Calculations on the (010) ordered ZrSi0.5Ge0.5 surface (space group P21/m, No. 11) (5.8 Å film) with PET-OMAD-S (machine-learned potential) yield a surface energy γ of 1.81 J/m².
With GGA-PBE, we obtain for In on the Nb site in HfNbO4 (space group P-4m2, No. 115) (1 in 4) (remark: doubtful: it includes the strain energy of another functional's geometry) a substitution energy E_sub of 0.44 eV.
Calculations on C on the Se site in hafnium silicon selenide (HfSiSe) (space group P4/nmm, No. 129) (under -1% of biaxial strain in the (001) plane, 1 in 16) with MACE-MPA-0 (machine-learned potential) yield a substitution energy E_sub of 3.10 eV.
Calculations on O on the C site in NbMoCN (space group P3m1, No. 156) (25% O) with WC yield an electronic DOS in a window of about ±0.4 eV centered on the Fermi energy of 0.417 states/eV per atom.
Calculations on a free-standing 2D crystal of boron arsenide (BAs) (space group P-6m2, No. 187) (1 layer) with HSE06@PBE yield a calculated bandgap energy of 1.19 eV. When bulk BAs (zincblende, F-43m) is measured, the band gap is 1.82 eV.
Calculations on P on the As site (site 1 of 2) in ordered Cu2Sb0.25As0.75 (space group Amm2, No. 38) (1 in 6) with SevenNet-l3i5 (machine-learned potential) yield a substitution energy E_sub of 0.00 eV.
Calculations on the (010) surface of SnSi2Ge3 (space group Cm) (4.0 Å film, hydrogen-capped) with GGA-PBEsol yield a z_max − z_min of the non-H nuclei in the slab of 2.351 Å and a smallest separation between two non-hydrogen atoms of 2.343 Å.
Calculations on the (010) ordered Hf0.5Ti0.5Si surface (space group P21/m, No. 11) (7.4 Å film) with GGA-PBE yield an electronic DOS in a window of about ±0.2 eV centered on the Fermi energy of 0.612 states/eV per atom.
With r²SCAN, we obtain for rubidium carbonate (Rb2CO3) (space group P63/mcm, No. 193) an average volume per atom of 17.2 A^3/atom. In experiments on Rb2CO3 (P21/c), the volume is 17.98 Å³/atom (diffraction).
Calculations on a neutral vacancy on the Zr sublattice (next to 2 C and 4 N) in Zr4CN3 (space group C2/m, No. 12) (32-atom cell, from the pure elements) with r²SCAN yield a formation energy of 5.75 eV.
Calculations on a sheet of WMoTe4 (space group C2/m) (1 layer) with rev-vdW-DF2 yield a m_h* (harmonic average over directions) of 0.552 m₀.
Calculations on a free-standing 2D crystal of BiSbSeTe2 (space group R3m, No. 160) (1 layer) with PBE+D3 (remark: doubtful) yield an ionization potential of 5.15 eV.
With GGA-PBE, we obtain for Ag on the Co site in B2 SiCo (1 in 16) a substitution energy E_sub of 3.34 eV.
With r²SCAN+rVV10, we obtain for the (100) ordered Mg0.8Zn0.2O surface (space group C2/m, No. 12) (8.6 Å film) a calculated smallest direct gap of 0.437 eV.
With GGA-PBEsol, we obtain for a (001) slab of tantalum (Ta) (about 13 Å thick, with In for the outermost Ta) a calculated bandgap energy of 0.00 eV.
Calculations on the (110) PtNiSi2 surface (space group P4mm, No. 99) (4.6 Å film) with GGA-PBEsol yield a surface energy γ of 0.98 J/m².
Calculations on the (010) monoclinic KO3Cl surface (11.2 Å film) with DFT-LDA yield an ionization potential of 6.94 eV.
Calculations on Co2AgCu2 (space group C2/m, No. 12) with EAM (force field) yield a softest optical mode frequency at q = 0 (negative if unstable) of 124.5 cm^-1.
With GGA-PBE, we obtain for the (11-20) ZnSiSb2 surface (space group P3m1, No. 156) (4.3 Å film) a calculated smallest direct gap of 0.870 eV.
Calculations on a free-standing 2D crystal of SnMoS4 (space group Cm, No. 8) (1 layer) with PBE+D3(BJ) yield a mean nearest-neighbour (NN) spacing of 2.452 Å, a thickness excluding van der Waals radii of 3.137 Å, an a of 3.297 Å and a b lattice parameter of 6.244 Å.
Calculations on HfZrNb2O8 (space group Pmm2, No. 25) with GGA-PBEsol yield an a of 3.552 Å, a b lattice parameter of 7.083 Å and a length of lattice vector c of 5.062 Å.
Calculations on NbW2Mo (space group Cmm2, No. 35) with r²SCAN yield an electronic DOS in a window of about ±0.2 eV centered on the Fermi energy of 0.386 states/eV per atom and a Fermi velocity averaged over the Fermi surface of 7.572 10⁵ m/s.
With GGA-PBEsol, we obtain for Ta3C2P (space group R32, No. 155) an electronic DOS in a window of about ±0.4 eV centered on the Fermi energy of 0.731 states/eV per atom, a Voigt–Reuss–Hill shear modulus of 117.2 GPa, a Hill-averaged Young's modulus of 305.4 GPa, a maximum zone-centre phonon frequency ω_max of the modelled cell of 470.9 cm^-1 and a formation energy referenced to the P-6m2 phases of TaP and TaC of 229.6 meV atom⁻¹.
With GGA-PBEsol, we obtain for the (100) SrSnP surface (space group P4/nmm, No. 129) (8.6 Å film) an electronic DOS in a window of about ±0.2 eV centered on the Fermi energy of 0.335 states/eV per atom.